rVV10 run on TiS₂ [P6₃/mmc, #194] finished: V/N = 19.7 Å³ per atom; vs measured: TiS2 (C2/m): volume = 39.12 Å³/atom (diffraction)
PBE run on WMo₃O₁₂ [Pm, #6] finished: computed energy gap = 1.26 eV
PBE run on Sr2CaMoO6 [Fm-3m], at 1.5 GPa finished: lowest optical phonon frequency at Γ (imaginary shown as negative) = -182.2 cm⁻¹
HSEsol run on Fe₂SeTe, sheet finished: magnetic moment = 1.52 Bohr magnetons per atom
rev-vdW-DF2 run on CrRuCl₆ [R3, #146] finished: magnetic moment = 0.25 Bohr magnetons per atom
LDA run on TiPdNi2Si4 [Pm], -1% biaxial strain in the (001) plane finished: maximum first-shell Ti–neighbour separation r_max = 2.924 Å, strain component in the direction normal to (001) = 1.234 %
HSE06 run on SiO₂ [C2/c, #15], (010) in-plane biaxial strain of -0.8% finished: computed E_g^dir = 7.391 eV; vs measured: unstrained SiO2 (P42/mnm): optical gap = 8.75 eV (single crystal, 290 K, optical absorption threshold)
PBE run on Mo2Se2TeS, sheet, +0.75% biaxial strain in its plane finished: lowest optical phonon frequency at Γ (imaginary shown as negative) = 95.41 cm⁻¹
PET-OMAD-S (machine-learned potential) run on HgZn3S4 [Pm] (remark: without LO-TO splitting) finished: highest-frequency Γ mode without LO–TO splitting = 338 cm⁻¹
PBE+D3(BJ) run on Cu₂CdSnO₄ [P-3m1, #164], external pressure of 3 GPa (remark: doubtful) finished: min. Cu–1NN distance = 2.049 Å, maximum first-shell Cu–neighbour separation r_max = 2.049 Å
PBE run on GaB₅P₆ [P31m, #157] finished: ρ = 3.290 g cm⁻³, average nearest-neighbour interatomic distance = 2.007 Å, length of lattice vector a = 5.736 Å, unit cell dimension c = 5.484 Å, average distance from the B site to its 4 nearest neighbors = 1.996 Å
PBE run on Sn₂SSe [Pmm2, #25], ε_[001] = +0.75%, uniaxial finished: maximum first-shell Sn–neighbour separation r_max = 3.271 Å, average Poisson strain = -0.174 %